First-principles data

1. Hf2ZrTi3Sn3 (#38): DFT (r2SCAN) density 8.507 g/cm³, mean distance to the nearest neighbour 2.819 Å, lattice constant a 3.847 Å, lattice constant b 12.93 Å, lattice constant c 7.441 Å, mean distance from Zr to its 11 nearest neighbours 3.124 Å
2. IrBi3O7 (#63), selenium replacing bismuth (4-fold site), 1 in 12: DFT (PBEsol) (remark: doubtful: the cell's symmetry or starting geometry may have kept it from a lower structure) substitution energy 2.70 eV
3. MnPt2Ni9 (0001) surface (#164), 18.6 Å film: DFT (r2SCAN) (remark: doubtful: it includes the strain energy of another functional's geometry) surface energy 1.72 J/m2
4. Mg3Ni4P4 (C2/m), neutral B interstitial, 33-atom cell: DFT (LDA) density of states within about 0.4 eV of the Fermi level 0.405 states/eV per atom
5. Na3Ba3AsSb2 (10-10) surface (#189), 7.2 Å film: BEEF-vdW (remark: doubtful: it includes the strain energy of another functional's geometry) surface energy 0.60 J/m2
6. VPd7 (100) surface (#139), 9.7 Å film: DFT (PBEsol) magnetic moment 0.05 μB/atom
7. GaAlP2 (#5), mercury replacing aluminum (site 2 of 3), 1 in 9: DFT (r2SCAN) lattice constant a 5.465 Å, lattice constant b 16.53 Å, lattice constant c 5.478 Å, mean distance from the doped site to its 4 nearest neighbours 2.513 Å, change in volume per atom 0.997 %
8. Mn2Zr2CGe2 (#139), neutral carbon-site vacancy, 35-atom cell: DFT (r2SCAN) density of states within about 0.4 eV of the Fermi level 0.481 states/eV per atom, spin polarisation near the Fermi level -22.60 %, net spin moment of the cell 33.23 μB, largest spin moment on one atom 3.307 μB
9. Nb4WCr3N4 (#99): r²SCAN+rVV10 density of states within about 0.4 eV of the Fermi level 0.337 states/eV per atom
10. VInF3 (110) surface (#12), 11.1 Å film: DFT (PBEsol) magnetic moment 0.51 μB/atom
11. ZnInF6 (#148): mTASK density of states within about 0.2 eV of the Fermi level 0.720 states/eV per atom
12. In3AlAs3Sb (#6), neutral arsenic-on-aluminum antisite defect, 32-atom cell, from the pure elements: DFT (PBEsol) formation energy 1.68 eV
13. stannite Cu2HgGeS4: PET-OMat-S (machine-learned potential) volume 20.4 Å³/atom [observed: volume 19.84 Å³/atom (diffraction)]
14. DyTlSe2 (R-3m), (11-20) surface, 4.1 Å film: DFT (PBEsol) magnetic moment 1.25 μB/atom
15. corundum-type V2O3 (R-3c), (10-11) surface, 6.0 Å film: DFT (PBEsol) work function 3.93 eV [observed: V2O3 (R-3c): work function 4.9 eV (photoemission spectroscopy)]
16. Ca2Mg6Y (P6/mmm), (11-20) surface, 13.6 Å film: DFT (LDA) calculated band gap 0.00 eV